DFT results

Calculations on Li2Mg2Hf3N6 in R-3m, No. 166 with r2SCAN yield a ρ of 8.16 g/cm^3, an energy relative to competing phases of 11 meV atom⁻¹ and a cohesive energy of the solid of 5.76 eV/atom.

With r2SCAN, we obtain for NaMgHf3Zr in P-3m1, No. 164 a mean specific surface energy of the Wulff polyhedron of 0.75 J m⁻², a surface area fraction of the dominant form on the equilibrium crystal shape of 61 %, a flatness of the equilibrium crystal habit of 2.99, a crystal elongation from the Wulff construction of 1, an equilibrium crystal shape (ECS) sphericity Ψ of 0.74 and a ΔE_f (5 nm particle) of 0.233 eV/atom.

With r2SCAN+rVV10, we obtain for Ta7Se2S in P4/nmm, No. 129 a flatness of the equilibrium crystal habit of 6.29 and a ΔE_f (5 nm particle) of -0.368 eV/atom.

With r2SCAN+rVV10, we obtain for the (10-3) surface of (COS)(CO2)7 in P21 a γ_surf of 0.1 J m⁻².

Calculations on Rb4Nb9O16 in Fmm2, No. 42 with r2SCAN yield a formation energy per atom of -2.5 eV/atom.

With r2SCAN, we obtain for HfNi5 in F-43m, No. 216 (elements: metals) a minimum site-exchange energy of two unlike atoms of 2.01 eV.

Calculations on Ni29Ir2O32 in Cm, No. 8 with r2SCAN+U yield a maximum on-site magnetic moment of 1.68 μ_B, a magnetic polarization J of 0.04 T and an energy change from FM to the most stable non-FM ordering of -96 meV per magnetic atom.

Calculations on Ta4Nb3Te14 in Ama2 with r2SCAN+rVV10 yield a maximum on-site magnetic moment of 0.68 μ_B, a magnetic polarization J of 0.00 T and an energy change from FM to the most stable non-FM ordering of -7 meV per magnetic atom.

Calculations on Zr3Ir in I-42m, No. 121 with r2SCAN yield a bulk elastic modulus of 126 GPa.

Calculations on Rh2Hg5As4 in P4/mnc, No. 128 with r2SCAN+rVV10 yield a magnetic moment of 0.0 μ_B/atom.

With a learned potential, on slabs that it relaxed and DFT didn't, we obtain for LaBi7Se12 in P2_1/m, No. 11 (face: (2 0 -1)) an average surface energy of the equilibrium crystal shape from slabs relaxed with a machine-learned potential rather than DFT of 0.41 J m⁻², a Wulff area fraction of the main facet family from slabs relaxed with a machine-learning potential but not with DFT of 38 %, a Wulff shape flatness (MLIP-relaxed slabs, no DFT relaxation) of 1.5, an elongation of the Wulff construction from slabs optimized with a machine learning interatomic potential but not with DFT of 1.17, an equilibrium morphology sphericity (slabs optimised by ML potential, not by DFT) of 0.88 and an A_{20−1}/A_total in the Wulff construction (slabs relaxed by MLIP, not by DFT) of 0.00 %.

Calculations on the (11-23) surface of Ti6O in P-31c with r2SCAN yield a γ_surf of 2.2 J m⁻².

With DD-r2SCANH with spin-orbit coupling, we obtain for CsAcTa2O7 in P4/mmm, No. 123 a DD-r2SCANH minimum direct gap minus fundamental gap of 0.12 eV.

With r2SCAN+rVV10, we obtain for HgIn4As4Se in R3m, No. 160 a ρ of 6.08 g/cm^3, an energy relative to competing phases of 10 meV atom⁻¹ and a cohesive energy of the solid of 2.96 eV/atom.

Calculations on Ni3Cu2Be4Bi in P4/nmm, No. 129 with r2SCAN yield a formation energy per atom of -0.3 eV/atom.

With r2SCAN, we obtain for the (011) surface of Yb2NiZnSn2 in Pmc21 a H adsorption energy (r2SCAN) of -0.78 eV, a ΔE_ads(NH2) at the r²SCAN level of -1.19 eV and a r2SCAN adsorption energy of H relative to that of NH2 of 0.41 eV.

Calculations on Ba6AsH6I3 in R-3m, No. 166 with r2SCAN yield a formation energy per atom of -1.2 eV/atom.

With r2SCANh, we obtain for Bi8Ga14HfRuO36 in P2, No. 3 a calculated energy band gap of 1.7 eV.

Calculations on Sc2Zr2Mn3Fe3Ru2 in P-6m2 with r2SCAN yield a ρ of 7.11 g/cm^3, an energy relative to competing phases of 69 meV atom⁻¹, a cohesive energy of the solid of 4.92 eV/atom and a density of states at the Fermi energy of 0.68 per eV per atom.

Calculations on Ba2AgHfAsO3 in P4/nmm, No. 129 with r2SCAN yield a magnetic moment of 0.0 μ_B/atom.

Calculations on Cs4PtSn9 in P4/nmm with r2SCAN+rVV10 yield a magnetic moment of 0.0 μ_B/atom.

Calculations on Na2Ti2O5 in C2/m with HSE06 yield a mean atomic volume of 14 Å³ per atom.

With r2SCAN, we obtain for Nb2O5 (diniobium pentoxide) in P2_1/c, No. 14 a mean atomic volume of 12 Å³ per atom. Experiment gives Nb2O5 (C2/c) a volume of 11.91 Å³/atom (diffraction).

Calculations on Ra2ZnTeO6 in P63mc with DD-r2SCANH with spin-orbit coupling yield a calculated energy band gap of 4.7 eV.